DFT results

CoNi2Pd3 in No. 38 / PET-OMat-S (machine-learned potential) / energy of formation: 0.08 eV/atom
Fe5Pt3 in No. 229 / SCAN (remark: doubtful: it includes the strain energy of another functional's geometry) / energy of formation: -0.27 eV/atom
O5WZr in No. 107 / r2SCAN meta-GGA / energy of formation: -2.74 eV/atom
SeZr in No. 194 / r2SCAN meta-GGA / energy of formation: -1.46 eV/atom
Se2V in No. 164 / r2SCAN+rVV10 (remark: doubtful: it includes the strain energy of another functional's geometry) / energy of formation: -0.81 eV/atom
TaW2N3 in P-6m2 / r2SCAN+rVV10 / energy of formation: -0.63 eV/atom
YSc2AlN4 in R3m / DFT (PBE) / energy of formation: -1.57 eV/atom
CoMn2O4 in No. 227 / RPBE (remark: not the ground state; doubtful: it includes the strain energy of another functional's geometry) / energy of formation: -1.22 eV/atom
Ga3InSb4 in No. 160 / DFT-LDA / energy of formation: -0.10 eV/atom
CdCuSe2 in No. 160 / DFT (PBEsol) / energy of formation: -0.26 eV/atom
MgTe4Zn3 in No. 25 / DFT (PBE) / energy of formation: -0.56 eV/atom
V2SiN2S2 in P-6m2 / DFT (PBE) / energy of formation: -0.82 eV/atom
B2C5Cr2Sc5 in No. 65 / DFT (PBE) / energy of formation: -0.33 eV/atom
Na2YSe2F in Cmmm / DFT (PBEsol) / energy of formation: -1.88 eV/atom
As2GaIn3Sb2 in No. 8 / r2SCAN meta-GGA / energy of formation: -0.30 eV/atom
FeHO2 in No. 63, initial symmetry C2/m / DFT (PBE) / energy of formation: -1.14 eV/atom; vs experiment: formation enthalpy = -549.6 kJ/mol (powder, 298.15 K, acid-solution calorimetry)